Formula	Symmetry	Case	Functional	Remark	Result	experiment
cubic GaN	Fm-3m, cubic	on the lattice of AlN	GGA-PBEsol	-	ν (Hill average) 0.259; polycrystalline longitudinal elastic wave velocity vl 9.164 km/s; speed of sound (shear waves, polycrystal) 5.226 km/s; Debye temperature from elastic constants 855.0 K	unstrained GaN (P63mc): Poisson's ratio = 0.255 (isotropic average of measured elastic constants), transverse speed of sound = 4.444 km/s (single crystal, average of measured single-crystal elastic constants); unstrained GaN (wurtzite, P63mc): longitudinal speed of sound = 8 km/s, Debye temperature = 636 K (0 K, from elastic constants, derived from measured elastic constants)
PbSnO2	-	nanosheet, +2% uniaxial strain in its plane, at right angles to a shortest lattice vector	DFT-LDA	doubtful: the k-points may have missed a band edge, or a crossing of bands	CBM depth below vacuum 2.4 eV	-